{"formula": "Ca1 F1 H3 K2", "sg": "Immm, orthorhombic", "case": "+1% biaxial strain parallel to (001)", "xc": "HSE", "theoretical minimum direct band gap [eV]": 4.511, "strain energy Es [meV atom⁻¹]": 0.784, "average of the two in-plane principal stresses (tension taken as positive) [GPa]": 0.628}
{"formula": "Li1 Sc1 Te2", "sg": "R-3m, rhombohedral", "xc": "GGA-PBEsol", "theoretical minimum direct band gap [eV]": 1.101}
{"formula": "KCoSe2", "sg": "R3m", "xc": "HISS+SOC", "theoretical minimum direct band gap [eV]": 2.481}
{"formula": "B1 Ga1 P2", "sg": "R3m, rhombohedral", "case": "+2% biaxial strain parallel to (0001)", "xc": "GW (G₀W₀@r2SCAN)", "theoretical minimum direct band gap [eV]": 1.932}
{"formula": "ordered Si0.5Ge0.25Sn0.25", "sg": "Cm, monoclinic", "xc": "HSE", "theoretical minimum direct band gap [eV]": 0.573}
{"formula": "La3 N1 O1 S2", "sg": "C2/m, monoclinic", "case": "sheared by +0.75% between the [100] and [010] axes", "xc": "HSE", "theoretical minimum direct band gap [eV]": 2.928}
{"formula": "As2 Mg2 Sr1", "sg": "P-3m1, trigonal", "case": "under uniaxial strain of +4.5% in the [0001] direction, other dimensions fixed", "xc": "B3LYP", "theoretical minimum direct band gap [eV]": 2.573}
{"formula": "monoclinic gallium monotelluride", "experiment": "band gap 1.66 eV (298 K)", "xc": "HSE06+D3(BJ)", "theoretical minimum direct band gap [eV]": 1.576}
{"formula": "Ag4TiTe4", "sg": "I-42m", "case": "-1.5% biaxial strain in the (110) plane", "xc": "HISS+SOC", "theoretical minimum direct band gap [eV]": 1.959, "strain energy Es [meV atom⁻¹]": 2.734, "average of the two in-plane principal stresses (tension taken as positive) [GPa]": -1.002}
{"formula": "ordered Ga0.4Al0.6N", "sg": "R3m, rhombohedral", "case": "at 6 GPa", "experiment": "Ga0.4Al0.6N (alloy, wurtzite, P63mc): band gap 4.72 eV (film, 295 K, optical transmission)", "xc": "HSE", "theoretical minimum direct band gap [eV]": 4.422}
{"formula": "Li2 S3 Si1", "sg": "Cmc21, orthorhombic", "case": "at 2 GPa", "xc": "DSH", "theoretical minimum direct band gap [eV]": 5.297}
{"formula": "La2O3", "sg": "Pnma", "experiment": "La2O3 (C-form, Ia-3): optical gap 5.6 eV (film, onset of strong absorption, UV absorption edge)", "xc": "HISS", "theoretical minimum direct band gap [eV]": 4.742}
{"formula": "Sn2TeSe6", "sg": "C2/m", "xc": "HSE", "theoretical minimum direct band gap [eV]": 1.372, "harmonic mean of the directional hole effective masses [m_0]": 0.496}
{"formula": "silver tantalate", "sg": "R-3, rhombohedral", "xc": "HSE", "theoretical minimum direct band gap [eV]": 3.995}
{"formula": "magnesium orthogermanate", "sg": "Imma, orthorhombic", "case": "+1% [001] uniaxial strain", "experiment": "Mg2GeO4 (spinel, Fd-3m): optical gap 5.1 eV (film, spectroscopic ellipsometry)", "xc": "HSE", "theoretical minimum direct band gap [eV]": 4.956, "strain energy Es [meV atom⁻¹]": 0.580, "uniaxial tensile stress (negative in compression) [GPa]": 1.810}
{"formula": "ordered Mg0.75Zn0.25O", "sg": "Imm2, orthorhombic", "case": "at 4 GPa", "xc": "HSE", "theoretical minimum direct band gap [eV]": 4.708}